Calculated properties

| Compound | Space group | System | Theory | Remark | Result | measured |
|---|---|---|---|---|---|---|
| Na2SrAsF | No. 123 | - | PET-MAD-S 1.6 (machine-learned potential) | - | G_VRH 33.50 GPa; E_VRH 79.76 GPa; C11 101.3 GPa; C12 18.68 GPa; C13 16.22 GPa; C33 83.78 GPa | - |
| anatase titanium dioxide | - | - | HSE06+BSE | - | exciton binding energy (lowest direct state) 0.329 eV; lowest bright exciton energy 3.632 eV; refractive index n at 589 nm with electron-hole interaction 2.560 | refractive index = 2.55 (anatase, in air); TiO2 (I41/amd): exciton binding = 0.18 eV (for the direct exciton, relative to the direct gap, at 20 K, by photoemission and ellipsometry, on an n-doped single crystal) |
| Zn2Al | No. 164 | - | DFT-LDA | doubtful | average Fermi velocity 12.36 10⁵ m/s | - |
| MoTaNbC3 | No. 99 | - | GGA-PBEsol | - | heat of formation -0.4 eV per atom | - |
| BiInS3 | No. 148 | - | r2SCAN+D3(BJ) | - | electron effective mass m* 0.29 m_0 | - |
| InAl4As4Sb | Imm2 | - | HSE | - | calculated E_g^dir 1.615 eV | - |
| SnTiGe2Te2 | P4mm | - | GGA-PBEsol | - | crystallographic density D_x 7.173 g cm⁻³; mean nearest-neighbour distance 2.857 Å; a-axis lattice constant 3.833 Å; unit-cell parameter c 8.934 Å; average distance from the Sn site to its 9 nearest neighbors 3.133 Å | - |
| HfSi2GeO8 | No. 65 | - | PET-OMAD-S (machine-learned potential) | without LO-TO splitting | highest-frequency Γ mode without LO–TO splitting 880 cm⁻¹ | - |
| NbAl2Mn3 | P4/mmm | - | GGA-PBEsol | without LO-TO splitting | highest-frequency Γ mode without LO–TO splitting 338 cm⁻¹ | - |
| Co2N | Pnnm | +1.8% shear strain between [010] and [100] | PET-OMat-S (machine-learned potential) | without LO-TO splitting | highest-frequency Γ mode without LO–TO splitting 655 cm⁻¹ | - |
| RbMgH2F | No. 123 | - | HSE | - | calculated E_g^dir 5.052 eV | - |
| Pt3B | No. 182 | - | PET-OMAD-S (machine-learned potential) | - | softest optical mode frequency at q = 0 (negative if unstable) 40.62 cm⁻¹ | - |
| MnPd2PtO6 | No. 65 | (001) plane strained biaxially by -0.75% | r²SCAN | without LO-TO splitting | highest-frequency Γ mode without LO–TO splitting 721 cm⁻¹ | - |
| Sn7GeAs8Se8 | P2 | at 1 GPa | DD-r2SCANH | - | calculated band gap E_g 1.9 eV | - |
| TiNi2Cu | No. 123 | - | OFR2 | - | average volume per atom 12 Å3/atom | - |
| BaYZn2Ge2 | No. 164 | - | r²SCAN | - | ρ(300 K) 82 μΩ cm | - |
| bismuth chromite | No. 161 | - | HSE | - | net magnetization 0.0 μB/atom | BiCrO3 (C2/c): saturation moment per atom = 0.01 μB (in a saturating field, approximate weak net moment of antiferromagnet, below 120 K) |
| LiScAgAl | No. 216 | - | GGA-PBEsol | - | K_0 82 GPa | - |
| Zr2TaAuN | No. 123 | - | HSE | - | calculated band gap E_g 0.0 eV | - |
| Pd5Ag3 | No. 65 | - | WC | - | DOS within ~0.2 eV of E_F 0.853 states/eV per atom | - |
| ScRhNiLi | No. 216 | - | GGA-PBEsol | - | C44 54.66 GPa; Poisson's ratio ν_H in the Hill approximation 0.340; polycrystalline longitudinal elastic wave velocity v_l 5.112 km/s; polycrystalline shear wave velocity 2.515 km/s; Debye characteristic temperature from elastic data 351.6 K | - |
| PtNiCu2 | No. 139 | - | GGA-PBEsol | - | DOS within ~0.2 eV of E_F 1.292 states/eV per atom; G_VRH 61.64 GPa; E_VRH 168.7 GPa; Drude plasma energy ħω_p averaged over directions 5.907 eV; bare in-plane plasma frequency ω_p,ab 6.218 eV; Drude plasma frequency for light polarized along c 5.232 eV | - |
| Mo4S5Se3 | P3m1 | - | PBEsol+DMFT | - | max. long-lived d moment (PM state) 0.077 μ_B; largest instantaneous d-electron local moment 1.759 μ_B | - |
| Nb2TaMo | No. 12 | - | DFT-LDA | - | average volume per atom 17 Å3/atom | - |
| KAlS2 | No. 166 | - | HSE | - | C13 27.46 GPa; C33 118.5 GPa; C44 32.29 GPa; Poisson's ratio ν_H in the Hill approximation 0.253; polycrystalline longitudinal elastic wave velocity v_l 6.402 km/s; polycrystalline shear wave velocity 3.679 km/s | - |
| SrZrO2Se | No. 99 | - | r²SCAN | - | average volume per atom 20 Å3/atom | - |
| CrRe3Fe2Al2 | No. 69 | - | HSE | - | heat of formation 0.3 eV per atom | - |
| TiAgAl6 | P4/mmm | on the lattice of TiCuAl6 | HSE | - | DOS within ~0.2 eV of E_F 0.463 states/eV per atom | - |
| CaMg2PAs | No. 156 | - | r²SCAN | - | directional harmonic mean hole mass ⟨1/m_h*⟩⁻¹ 0.350 m_0 | - |
| TaTiVN3 | P3 | - | MS2 | - | calculated band gap E_g 0.0 eV | - |
| AuIn2 | No. 15 | - | r²SCAN | - | average volume per atom 22 Å3/atom | AuIn2 (Fm-3m): volume = 22.91 Å³/atom (diffraction) |
| FeCoNi2 | No. 123 | - | r²SCAN | - | softest optical mode frequency at q = 0 (negative if unstable) 198.6 cm⁻¹ | - |